Simulation summary

Within r2SCAN+D3(BJ), MoSeS (space group C2/m) (-1% biaxial strain in the (100) plane) is found to have a hole effective mass (harmonic mean over directions) of 0.894 m0, a strain energy Es of 3.329 meV/atom and a direction-averaged in-plane stress σip (positive for tension) of -2.643 GPa. Within DFT (PBEsol), a sheet of PtPdS4 (-3% biaxial strain in its plane) (remark: doubtful) is found to have a hole effective mass (harmonic mean over directions) of 2.189 m0. Fe2SiO4 olivine was studied in DFT (r2SCAN), where its computed gap between occupied and unoccupied bands at the sampled k-points (may overestimate the band gap, reported as 0 below 0.1 eV) equals 0.45 eV. TaGa3 (space group I4/mmm) (on the lattice of TaAl3) was studied in DFT (PBEsol), where its basal-plane ρλ equals 31.16 10⁻¹⁶ Ω m² and its c-axis resistivity–mean free path product equals 34.34 10⁻¹⁶ Ω m². Within WC, TlReS4 (space group I4_1/amd) is found to have a hole effective mass (harmonic mean over directions) of 0.776 m0. Within DFT (LDA), InGaZnO4 (space group R3m) (-4.5% uniaxial strain along [0001], other dimensions held) is found to have a computed electronic band gap of 1.57 eV. Measurements on unstrained InGaZnO4 (R-3m) find a band gap of 3.5 eV (single crystal). fluorite-type SiO2 (space group Fm-3m) was studied in DFT (PBE), where its structural energy difference relative to the Ima2 form equals 1277 meV/atom. Within DFT (PBEsol), Hg4CdSeTe4 (space group R3m) is found to have a formation energy per atom of -0.17 eV atom⁻¹. VFeP2S6 (space group C2) was studied in DFT (r2SCAN), where its maximum atom-resolved spin moment equals 3.284 Bohr magnetons. CuO (space group P6_3/mmc) was studied in DFT (LDA) (remark: doubtful: it relaxed to a cell whose proportions differ from the given one's by over 8%), where its average volume per atom equals 11.2 A^3/atom. Experiment gives CuO (C2/c) a volume of 10.11 Å³/atom (diffraction). Within DFT (PBE), Ti3Nb3Al2C4 (space group P-3m1) (-3% biaxial strain in the (10-10) plane) is found to have a c-axis lattice parameter of 18.35 angstrom, a density ρ of 5.770 g/cm^3, an avg. NN distance rNN of 2.229 angstrom, a shortest Nb–neighbor distance in the first coordination shell of 2.140 angstrom, a d_max from Nb to its first coordination shell of 2.231 angstrom and a (10-10) out-of-plane strain of 1.608 %. Cd2MgWO6 (space group I4/m) was studied in DFT (PBE), where its me* equals 0.32 m0.